First-principles data

Experimentally, PbSrO3 (Pnma) has a formation enthalpy of -949.4 kJ/mol (powder, 298.15 K, isoperibol solution calorimetry in 6M HCl). With SevenNet-0 (machine-learned potential), we obtain for PbSrO<sub>3</sub> (space group I4/mcm, #140) a heat of formation of -1.74 eV per atom.
With PW91, we obtain for PbReO3 (space group P63mc) (remark: doubtful: it includes the strain energy of another functional's geometry) a heat of formation of -1.14 eV per atom.
Calculations on Mn<sub>2</sub>LaBa<sub>3</sub>O<sub>8</sub> (space group Amm2, #38) with PBE+U yield a heat of formation of -2.83 eV per atom.
With PBEsol, we obtain for Ti<sub>2</sub>HfSn<sub>3</sub>O<sub>9</sub> (space group P4mm, #99) (remark: doubtful: it includes the strain energy of another functional's geometry) a heat of formation of -2.37 eV per atom.
With PBE, we obtain for Ta<sub>2</sub>HfSi<sub>6</sub> (space group C222, #21) a heat of formation of -0.49 eV per atom.
With SevenNet-l3i5 (machine-learned potential), we obtain for AgNi<sub>4</sub>Zr (space group F-43m, #216) a heat of formation of -0.37 eV per atom.
Calculations on MoTi<sub>3</sub>Si<sub>4</sub> (space group Pm, #6) with PET-MAD-S 1.6 (machine-learned potential) yield a heat of formation of -0.68 eV per atom.
Calculations on LiKBr<sub>3</sub> (space group R-3c, #167) with revPBE+D3(BJ) (remark: doubtful: it includes the strain energy of another functional's geometry) yield a heat of formation of -1.46 eV per atom.
With PBE+U, we obtain for W<sub>2</sub>CrRbO<sub>8</sub> (space group P-3m1, #164) a heat of formation of -2.22 eV per atom.
Calculations on TaHfN<sub>2</sub> (space group P-3m1, #164) with PBE (remark: doubtful: it includes the strain energy of another functional's geometry) yield a heat of formation of -1.05 eV per atom.
Calculations on BaCaTi2O6 (space group No. 38) with PBE (remark: doubtful: it includes the strain energy of another functional's geometry) yield a heat of formation of -3.06 eV per atom.
With r2SCAN, we obtain for VReSe4 (space group P-6m2) (remark: doubtful: it includes the strain energy of another functional's geometry) a heat of formation of -0.47 eV per atom.